Calculated properties

With MS1, we obtain for the Ti-V-Ru compound TiV2Ru (F-43m, no. 216) an energy of formation of -0.33 eV per atom.
Calculations on calcium palladium germanide (Ca2Pd3Ge) (R-3m, no. 166) with SCAN+rVV10 yield an energy of formation of -0.87 eV per atom.
With PET-OMat-S (machine-learned potential), we obtain for In4AlAs5 (I-4m2) an energy of formation of -0.27 eV per atom.
With r²SCAN, we obtain for AgGeSb (F-43m) an energy of formation of 0.27 eV per atom.
With MACE-MPA-0 (machine-learned potential), we obtain for molybdenum carbide (Mo4C3) (I4/mmm, no. 139) an energy of formation of 0.01 eV per atom.
Calculations on the Ni-Cu-Sn compound NiCu2Sn (P4/mmm, no. 123) with vdW-DF-C09 yield an energy of formation of 0.00 eV per atom. In the lab, NiCu2Sn (alloy, Fm-3m) shows a formation enthalpy of -56.39 kJ/mol (298 K, tin solution drop calorimetry).
With BLYP, we obtain for BeZn3TeS3 (Cm, no. 8) (remark: doubtful: it includes the strain energy of another functional's geometry) an energy of formation of -0.76 eV per atom.
With WC, we obtain for ScBr2I (P63/mmc, no. 194) (remark: doubtful: it includes the strain energy of another functional's geometry) an energy of formation of -1.32 eV per atom.
With SevenNet-l3i5 (machine-learned potential), we obtain for Cr2Ta2C3 (C2/m) an energy of formation of -0.32 eV per atom.
With RPA@r²SCAN, we obtain for gold nickel oxide (AuNiO2) (R-3m, no. 166) an energy of formation of -0.62 eV per atom.
Calculations on Be2HgZnTe4 (P3m1) with HSE yield an energy of formation of -0.39 eV per atom.
Calculations on Rb2PBr5 (I4mm) with r²SCAN+D3(BJ) (remark: doubtful: it includes the strain energy of another functional's geometry) yield an energy of formation of -1.36 eV per atom.
With GGA-PBEsol, we obtain for KHBr2 (I4/mcm, no. 140) an energy of formation of -1.15 eV per atom.
Calculations on TiPt2Ni (P4/mmm) with RPA@PBEsol (remark: doubtful: it includes the strain energy of another functional's geometry) yield an energy of formation of -0.81 eV per atom.
Calculations on Sc5GaN6 (Pmmm) with DFT-LDA (remark: doubtful: it includes the strain energy of another functional's geometry) yield an energy of formation of -1.98 eV per atom.
Calculations on zinc aluminate (Cmcm, no. 63) with DFT-LDA (remark: doubtful: it includes the strain energy of another functional's geometry) yield an energy of formation of -2.81 eV per atom. In the lab, ZnAl2O4 (cubic, Fd-3m) shows a formation enthalpy of -2067 kJ/mol.